DFT (LDA) gives cadmium metastannate (CdSnO₃) in P2₁/m (ε_[010] = -1.5%, uniaxial) a calculated band gap of 0.80 eV. In experiments on unstrained CdSnO3 (Pnma), the band gap is 3.0 eV (powder).
DFT-r2SCAN predicts that ordered Hg₀.₇₅Zn₀.₂₅Te in Pm has a volume of 33.7 Å³/atom.
DFT-PBEsol gives Ta₃RuCN₃ in Pm a volume of 10.7 Å³/atom.
BEEF-vdW gives Mn2AlB2 MAB phase in Cmmm a density of states within about 0.2 eV of the Fermi level of 0.494 states/eV per atom, a spin polarisation near the Fermi level of 25.44 % and a largest spin moment on one atom of 0.395 μB. Experiment gives it an ordered moment of 0.71 μB (for Mn, 1.6 K, neutron powder diffraction).
evGW@r2SCAN predicts that SiBr₂Cl in C2/m has a calculated smallest direct gap of 7.769 eV.
DFT-HSE06 gives CuNb₂S₆ in P1̄ a formation energy of -0.60 eV/atom.
BEEF-vdW predicts that double perovskite Ba₂CdWO₆ in Fm3̄m has a volume of 15.2 Å³/atom.
MACE-MPA-0 (machine-learned potential) gives TiTa₂Ru₅Al₂ in P4/mmm a shear modulus (Hill average) of 100.8 GPa, a Young's modulus (Hill average) of 263.0 GPa, an elastic constant C11 of 354.9 GPa, an elastic constant C12 of 151.4 GPa, an elastic constant C13 of 154.9 GPa and an elastic constant C33 of 379.6 GPa.
DFT-r2SCAN predicts that GaInAsSb in P3m1 (under biaxial strain of -0.75% in the (112̄0) plane) has a lowest optical phonon at the zone centre (negative if imaginary) of 27.03 cm⁻¹.
r2SCAN+D3(BJ)+SOC gives Ba₃Ti₂O₇ in Fmm2 (ε_[010] = -1.5%, uniaxial) an energy relative to the unstrained cell of 1.712 meV/atom and a uniaxial stress, positive in tension of -2.605 GPa.
DFT-HSE06 gives Ti₅NbC₂N₄ in Amm2 a density of states within about 0.4 eV of the Fermi level of 0.323 states/eV per atom.
DFT-r2SCAN gives Y₂Cu₃In in Cm a density of states within about 0.2 eV of the Fermi level of 0.550 states/eV per atom, a Drude plasma energy (mean over directions) of 3.559 eV and a resistivity times mean free path, ρλ (mean over directions) of 16.90 10⁻¹⁶ Ω m².
MACE-MPA-0 (machine-learned potential) predicts that NaLa₂CsTe₄ in P2/m has a volume of 41.3 Å³/atom.
DD-r2SCANH predicts that sulphur dioxide (SO₂) in P2₁ has a calculated band gap of 7.42 eV.
DFT-r2SCAN predicts that Hg₂OS in Cm (constrained to the Cd₂OS lattice) has a density of states within about 0.2 eV of the Fermi level of 0.045 states/eV per atom.
EAM (force field) gives TiAg3 in P63/mmc (-2% biaxial strain in the (0001) plane) a volume of 16.9 Å³/atom.